Calculated properties

gallium(III) antimonide was studied in PBE0, where its C$_{33}$ equals 88.8 GPa, its C$_{44}$ equals 46.5 GPa and its C$_{66}$ equals 46.5 GPa. In experiments on it, the C44 is 43.2 GPa (cubic).

chalcopyrite zinc tin diarsenide [I-42d] was studied in AM05, where its C$_{33}$ equals 89.4 GPa, its C$_{44}$ equals 43.3 GPa and its C$_{66}$ equals 43.4 GPa.

Within rev-vdW-DF2, elemental rhodium is found to have a C$_{33}$ of 434 GPa, a C$_{44}$ of 194 GPa and a C$_{66}$ of 194 GPa. Measurements on Rh (Fm-3m) find a C44 of 184 GPa (single crystal).

Within DFT (r2SCAN), hexagonal nickel sulphide is found to have a C$_{33}$ of 180 GPa, a C$_{44}$ of 43.5 GPa and a C$_{66}$ of 57.0 GPa.

monoclinic copper germanium sulphide was studied in DFT (r2SCAN), where its C$_{33}$ equals 143 GPa, its C$_{44}$ equals 30.7 GPa and its C$_{66}$ equals 42.5 GPa.

Within r2SCAN+D3, NbIr [P4/mmm] is found to have a C$_{33}$ of 487 GPa, a C$_{44}$ of 144 GPa and a C$_{66}$ of 51.2 GPa.

rhombohedral tetraboron carbide was studied in r2SCAN+D3, where its C$_{33}$ equals 551 GPa, its C$_{44}$ equals 156 GPa and its C$_{66}$ equals 206 GPa.

tetraberyllium boride [P4/nmm] was studied in SCAN, where its C$_{33}$ equals 315 GPa, its C$_{44}$ equals 177 GPa and its C$_{66}$ equals 113 GPa.

skutterudite CeOs$_4$P$_{12}$ was studied in optB86b-vdW, where its C$_{33}$ equals 348 GPa, its C$_{44}$ equals 118 GPa and its C$_{66}$ equals 118 GPa.

Within DFT (LDA), rock-salt strontium monoselenide [Fm-3m] is found to have a C$_{33}$ of 120 GPa, a C$_{44}$ of 22.2 GPa and a C$_{66}$ of 22.2 GPa.

Within DFT-PBEsol, zinc-blende CdSe [F-43m] is found to have a C$_{33}$ of 63.8 GPa, a C$_{44}$ of 22.5 GPa and a C$_{66}$ of 22.5 GPa.

Within vdW-DF3-opt2, zinc telluride is found to have a C$_{33}$ of 65.8 GPa, a C$_{44}$ of 30.3 GPa and a C$_{66}$ of 30.3 GPa. Measurements on it find a C44 of 31.2 GPa (cubic).

Within DFT (r2SCAN), NaNO2 [Imm2] is found to have a C$_{33}$ of 73.2 GPa, a C$_{44}$ of 15.3 GPa and a C$_{66}$ of 10.1 GPa.

Within SCAN, LiYF4 [I41/a] is found to have a C$_{33}$ of 176 GPa, a C$_{44}$ of 40.7 GPa and a C$_{66}$ of 24.1 GPa. When it is measured, the C33 is 156 GPa (tetragonal, single crystal, 298 K), the C44 is 40.6 GPa (ultrasonic) and the C66 is 17.7 GPa (single crystal).

alpha-niobium(IV) oxide was studied in RPBE, where its C$_{33}$ equals 316 GPa, its C$_{44}$ equals 82.0 GPa and its C$_{66}$ equals 56.9 GPa. In the lab, it shows a C33 of 388 GPa (low-temperature phase (distorted rutile), at low temperature), a C44 of 94 GPa (295 K, ultrasonic velocities) and a C66 of 57 GPa (295 K, ultrasonic velocities).

Within optB86b-vdW, magnesium chromite [Cmcm] is found to have a C$_{33}$ of 370 GPa, a C$_{44}$ of 120 GPa and a C$_{66}$ of 123 GPa.